First-principles data

According to HSE06, L10 PtCo (space group #123) (-2.25% isotropic strain within the (001) plane) has a DOS near E<sub>F</sub> (about ±0.2 eV) of 0.390 states/eV per atom, a spin polarisation in the vicinity of the Fermi level of -44.43 % and a largest atomic spin magnetic moment of 2.283 Bohr magnetons. In experiments on PtCo (P4/mmm), the ordered moment is 1.7 μB (for Co, on a powder).
According to PBEsol, GaMn<sub>3</sub>Sc<sub>2</sub> (space group #166) (at 5 gigapascals) has a DOS near E<sub>F</sub> (about ±0.2 eV) of 0.807 states/eV per atom.
At the PBEsol level, MgCdZn2O4 (space group I-42m) shows a formation energy of -1.64 eV atom⁻¹.
According to r2SCAN, zinc silicate (Zn<sub>2</sub>SiO<sub>4</sub>) (space group #139) has an atomic volume of 9.2 Å³/atom. Experiment gives Zn2SiO4 (R-3) a volume of 12.52 Å³/atom (diffraction).
According to r2SCAN, Cu<sub>4</sub>U<sub>2</sub>P<sub>5</sub> (space group #139) has a net magnetization of 0.36 μ_B/atom.
According to PBEsol, Tl<sub>2</sub>MgP<sub>2</sub> (space group #194) (remark: without LO-TO splitting) has a highest phonon wavenumber at q = 0 (without LO–TO splitting) of 229 1/cm.
According to DD-r2SCANH, rorisite (CaFCl) (space group #129) (+2.4% (001) biaxial strain, out-of-plane dimension fixed) has a calculated E<sub>g</sub>^dir of 9.373 eV.
According to SevenNet-l3i5 (machine-learned potential), Ni<sub>2</sub>FeTa (space group #123) has a bulk modulus B<sub>0</sub> of 241 GPa.